Simulation summary

- InAlO3 in Cm: SevenNet-l3i5 (machine-learned potential) average volume per atom 11.9 Å3/atom
- NiBNBi in P4/nmm, sheet, 2 layers: DFT (LDA) N(E) within ~0.2 eV of E$_{F}$ 0.282 states/eV per atom
- alpha-quartz GeO$_{2}$ in P3$_{1}$21: DFT-PBE a-axis length 5.091 Å, unit-cell parameter c 5.768 Å, mass density 4.027 g/cm^3, average nearest-neighbor distance ⟨d$_{NN}$⟩ 1.767 Å, average distance from Ge to its 4 nearest neighbors 1.769 Å; vs observed: a = 4.987, c = 5.652 Å (alpha-quartz type, 300 K, diffraction), density = 4.228 g/cm³ (hexagonal, α-quartz type)
- moncheite (PtTe$_{2}$), O$_\text{i}^{0}$, 27 atoms/cell: PBE+D3(BJ) N(E) within ~0.4 eV of E$_{F}$ 0.358 states/eV per atom
- zinc-blende BN (110), slab thickness = 16.6 Å: DFT-r2SCAN (remark: doubtful: it includes the strain energy of another functional's geometry) surface energy σ 2.96 J/m²
- Ta$_{2}$W$_{2}$CN$_{3}$ in Cmm2: DFT-r2SCAN N(E) within ~0.4 eV of E$_{F}$ 0.237 states/eV per atom
- Cu$_{6}$Zn (11$\bar{2}$0) in R$\bar{3}$m, slab thickness = 5.1 Å: WC workfunction 4.26 eV
- InGa5N6 in P3m1, C substituting for N (site 2 of 6), 16.7% C: DFT-r2SCAN (remark: doubtful) total magnetization of the cell 0.148 Bohr magnetons, highest spin moment of any atom 0.046 Bohr magnetons
- TaNbP$_{2}$ (11$\bar{2}$0) in P$\bar{6}$m2, slab thickness = 6.6 Å: DFT-r2SCAN workfunction 4.12 eV
- NaInTe$_{2}$ in I4/mcm: PET-MAD-S 1.6 (machine-learned potential) average volume per atom 31.4 Å3/atom; vs observed: volume = 31.53 Å³/atom (diffraction)
- Td-WTe$_{2}$, nanosheet, 1 layer thick: PW91 workfunction 4.39 eV; vs observed: WTe2 (Pmn21): work function = 4.9 eV ((001) face, laser ARPES)
- IrCo$_{3}$Ru$_{2}$ (10$\bar{1}$0) in P$\bar{3}$m1, slab thickness = 9.1 Å: DFT-PBEsol net magnetization 0.82 μ_B/atom
- Li$_{2}$GeWO$_{6}$ in R$\bar{3}$: HSE06@PBE calculated band gap 4.27 eV
- Zr$_{3}$SiC$_{4}$ in P6$_{3}$mc: DFT-PBE mass density 5.091 g/cm^3, average nearest-neighbor distance ⟨d$_{NN}$⟩ 2.001 Å, a-axis length 7.394 Å, unit-cell parameter c 4.820 Å, average distance from Si to its 4 nearest neighbors 1.951 Å, average distance from Zr to its 4 nearest neighbors 2.227 Å
- TaTiSi$_{2}$ in R$\bar{3}$m, V$_\text{Ta}^{0}$, 28-atom supercell, referenced to the pure elements: DFT-PBE (remark: doubtful: it includes the strain energy of another functional's geometry) formation energy E$_{f}$ 1.53 eV
- La$_{4}$N$_{3}$H$_{2}$F in P2/m: PET-MAD-S 1.6 (machine-learned potential) B$_{0}$ 78 GPa
- In$_{3}$Ga$_{2}$AlN$_{6}$ in Cm, Hg$_\text{Ga}$ (site 1 of 2), 1 out of 6: r²SCAN+rVV10 total magnetization of the cell 1 Bohr magnetons, highest spin moment of any atom 0.222 Bohr magnetons
- BiSbI2Br4, sheet: DFT-HSE06 valence band maximum below the vacuum level 7.17 eV
- Nb$_{2}$Mo$_{4}$IrPt in Pm: DFT (LDA) N(E) within ~0.4 eV of E$_{F}$ 1.033 states/eV per atom
- CdSe in Fm-3m, (001) surface, 11.5 Å film: DFT-PBEsol workfunction 5.22 eV
- Cd4HgTe5 in Imm2: MACE-MPA-0+D3(BJ) (machine-learned potential) average volume per atom 35.1 Å3/atom
- Al$_{3}$Ag in Pm$\bar{3}$m: DFT-PBE B$_{0}$ 82 GPa
- AlB$_{3}$P$_{4}$, nanosheet: DFT-PBEsol (remark: doubtful: the cell and its end members may not have kept one structure) alloy formation energy referenced to the corresponding BP and AlP sheets 196.4 meV atom⁻¹
- CoNiF$_{4}$ in Cmmm: DFT-PBE highest spin moment of any atom 2.571 Bohr magnetons